Calculations on selenious anhydride [P2₁2₁2₁] with the Bethe-Salpeter equation (on r²SCAN's bands) yield a binding energy of the lowest singlet exciton by the Bethe-Salpeter equation of 0.990 eV, a height of the first bright exciton above the lowest singlet of 12 meV, a separation of the lowest singlet from the first that isn't dark of 12 meV, a total oscillator strength of the first bright exciton of 2.07 per nm³, a best-polarised oscillator strength of the first bright exciton of 6.2 per nm³ and a height of the lowest singlet exciton above the lowest triplet of 396.1 meV.

With r²SCAN+rVV10, we obtain for AgSr₂S₂I₂ [I4/mmm] a density of 4.88 g/cm³, an energy above competing phases of 31 meV/atom, a cohesive energy of 3.84 eV/atom and a states at Fermi level of 0.11 per eV per atom.

Calculations on CdHSI [Pmn21] with DD-r²SCANH with spin-orbit coupling yield an excess of the least direct gap over the band gap by DD-r2SCANH of 0.14 eV.

With r²SCAN, we obtain for the molybdenum iridium carbide Mo₂Ir₂C [R-3m] a calculated band gap of 0.0 eV.

With r²SCAN+rVV10, from the Fermi surface, we obtain for the cesium tungsten sulfide CsW₄S₈ [P-1] a mean plasma frequency of 1.55 eV.

Calculations on the barium tantalum copper arsenide Ba₃TaCuAs₄ [P2₁2₁2₁] (temperature: 300) with self-consistent phonons (a learned potential corrected by r²SCAN, on DFT's structure as the potential relaxed it when warm) yield a lowest static frequency in the superlattice at 300 K by SCPH in a potential corrected to r2SCAN of 23 cm⁻¹, a static frequency of the softest mode that doubles the cell at 300 K by SCPH in a potential corrected to r2SCAN of 23 cm⁻¹, a static frequency of the lowest optical mode at Γ at 300 K by SCPH in a potential corrected to r2SCAN of 39 cm⁻¹, a static frequency of the lowest optical mode at Γ, if it's polar, at 300 K by SCPH in a potential corrected to r2SCAN of 39 cm⁻¹, an anharmonicity σ at 300 K by SCPH in a potential corrected to r2SCAN of 0.23 and a volume at 300 K by SCPH in a potential corrected to r2SCAN of 29.61 Å³ per atom.

Calculations on the titanium molybdenum boride TiMo₂B₄ [Immm] with PBEsol yield a logarithmic mean energy of the phonons that couple of 36.2 meV, a London penetration depth without defects of 40 nm, a coherence length without defects of 740 nm, a spread of the superconducting gap over the Fermi surface of 78 %, a product of λ and the phonons' mean square energy of 906 meV² and a thermodynamic critical field at 0 K of 9 mT.

Calculations on AlTi₄SiC₂ [P-6m2] with r²SCAN yield a formation energy of -0.8 eV/atom.

With G0W0 with spin-orbit coupling, we obtain for WO2Cl2 [Fmm2] a calculated band gap of 4.1 eV. When WO2Cl2 (Cc) is measured, the band gap is 2.8 eV (UV-vis diffuse reflectance).

Calculations on intermetallic AcMg₂ [P6₃/mmc] with r²SCAN yield a formation energy of -0.1 eV/atom.

With HSE06, we obtain for the thallium aluminum sulfide TlAlS₂ [I-4m2] a calculated band gap of 2.2 eV.

With r²SCAN+rVV10, we obtain for the barium iron sulfide BaFe₂S₄ [Imm2] a density of 3.51 g/cm³ and a cohesive energy of 4.57 eV/atom.

Calculations on intermetallic LiIr₂Sn [Fm-3m] with PBEsol yield a density of 14.63 g/cm³ and a states at Fermi level of 0.25 per eV per atom.

Calculations on Zr₂Br₃Cl₃ [P-62m] with r²SCAN+rVV10 yield a formation energy of -1.8 eV/atom.

With PBE, we obtain for LiPtBe2 [Fm-3m] a density of 8.52 g/cm³, an energy above competing phases of 0 meV/atom, a cohesive energy of 4.16 eV/atom and a states at Fermi level of 0.31 per eV per atom.

Calculations on NaKB₂O₄ [P1] with r²SCAN yield a formation energy of -2.4 eV/atom.